Simulation summary

SrB2PtO6 (R-3), +3% biaxial strain parallel to (11-20), zero out-of-plane strain by HSE06 => calculated band gap 3.82 eV
ZrMo3Ga2C2 (P3m1) by HSE06 => calculated band gap 0.00 eV
Th2N2Se (P-3m1), +2% [1-100] uniaxial strain by AK13 => calculated band gap 2.41 eV
Sr2Si2As3P (C2) by PBEsol => calculated band gap 0.75 eV
MgLu2GeO6 (R3) by TASK => calculated band gap 6.11 eV
Al4N2PSb (Cm) by HSE06 => calculated band gap 0.00 eV
ScCo2Sn (Fm-3m), (001) in-plane biaxial strain of +1.5% by r2SCAN => calculated band gap 0.00 eV
magnesium dichloride (I-42d) by DD-r2SCANH => calculated band gap 9.32 eV [lab value: MgCl2 (R-3m): band gap = 7.5 eV (estimated from Cl K X-ray emission and absorption spectra)]
CN (Pnnm), -0.5% [010] uniaxial strain by HSE06 => calculated band gap 5.37 eV
Cr2CuRuNi2Ga2 (C222) by LDA (remark: not the ground state) => calculated band gap 0.00 eV
YGaBAs3 (C2221) by HSE06 => calculated band gap 0.82 eV
ordered Mg0.2Cd0.8Te (I-4m2), -3% biaxial strain parallel to (001), zero out-of-plane strain by AM05 => calculated band gap 1.23 eV